TiCoCs4O6 (space group C2/m) by r2SCAN+U -> average volume per atom 22.2 Å³ per atom
orthorhombic Ga2Se3 by vdW-DF-cx -> average volume per atom 24.6 Å³ per atom [experiment: Ga2Se3 (Cc): volume = 24.56 Å³/atom (diffraction)]
AuAsTe (space group C2/c) by r2SCAN+rVV10 -> average volume per atom 24.9 Å³ per atom
BeSe (space group P6_3/mmc) by r²SCAN -> average volume per atom 14.8 Å³ per atom
RhIrP (space group F-43m) by r²SCAN -> average volume per atom 14.1 Å³ per atom
Lu4Li3Na3O9 (space group Cm) by HSE -> average volume per atom 12.9 Å³ per atom
VCrMnO6 (space group P-42_1m) by r2SCAN+U -> average volume per atom 9.6 Å³ per atom
inverse perovskite SnCa3O by r²SCAN -> average volume per atom 22.3 Å³ per atom [experiment: volume = 22.59 Å³/atom (diffraction)]
V2Be3O8 (space group R3) by r²SCAN -> average volume per atom 10.7 Å³ per atom
scheelite NbLaO4 by r²SCAN -> average volume per atom 14.2 Å³ per atom [experiment: NbLaO4 (C2/c): volume = 13.95 Å³/atom (diffraction)]
MgSi9C9 (space group P3m1) by GGA-PBEsol -> average volume per atom 10.6 Å³ per atom
C16 NiZr2 (space group I4/mcm), ISPIN = 1 by r²SCAN -> average volume per atom 18.3 Å³ per atom [experiment: NiZr2 (I4/mcm): volume = 18.32 Å³/atom (diffraction)]
AlCoB4 (space group Cmmm), ISPIN = 1 by r²SCAN -> average volume per atom 8.1 Å³ per atom
Pd7Ga2O10 (space group P2/m) by r²SCAN -> average volume per atom 12.0 Å³ per atom
CaSi2Se2 (space group P-3m1) by r2SCAN+rVV10 -> average volume per atom 24.4 Å³ per atom
2H-NbSe2 (space group P6_3/mmc) by r2SCAN+rVV10 -> average volume per atom 22.3 Å³ per atom [experiment: volume = 21.44 Å³/atom (diffraction)]
In6CdAs4Se4 (space group F-43m) by r2SCAN+rVV10 -> average volume per atom 29.1 Å³ per atom
MoNaO2 (space group P-1) by r²SCAN -> average volume per atom 10.6 Å³ per atom
HfGeCl6 (space group R3) by r²SCAN -> average volume per atom 28.7 Å³ per atom
BaS2O6 (space group Pa-3) by HSE -> average volume per atom 15.7 Å³ per atom
A15 Ta3Ge (space group Pm-3n) by r²SCAN -> average volume per atom 17.1 Å³ per atom
BSb3N (space group P-3) by r²SCAN -> average volume per atom 23.2 Å³ per atom
SrB2O4 (space group Pbca) by r²SCAN -> average volume per atom 12.3 Å³ per atom [experiment: SrB2O4 (Pbcn): volume = 12.26 Å³/atom (293 K, diffraction)]
MgSb2Se4 (space group R-3m) by r²SCAN -> average volume per atom 26.4 Å³ per atom
Bi4Au3La3 (space group I-43d) by HSE -> average volume per atom 27.8 Å³ per atom
Cr4CoBeO8 (space group F-43m) by r2SCAN+U -> average volume per atom 9.7 Å³ per atom
SnMgAg2Te4 (space group I-4) by r²SCAN -> average volume per atom 33.6 Å³ per atom
MoV3NbHf (space group R3m) by r²SCAN -> average volume per atom 16.0 Å³ per atom
CaPtRh2O6 (space group Cmmm) by r²SCAN -> average volume per atom 11.6 Å³ per atom
BiTa3S6 (space group P63/mcm) by r²SCAN -> average volume per atom 20.8 Å³ per atom
Bi8SiF6 (space group I4mm) by r²SCAN -> average volume per atom 25.6 Å³ per atom
Ti2MoGeC (space group Cmcm) by GGA-PBEsol -> average volume per atom 13.3 Å³ per atom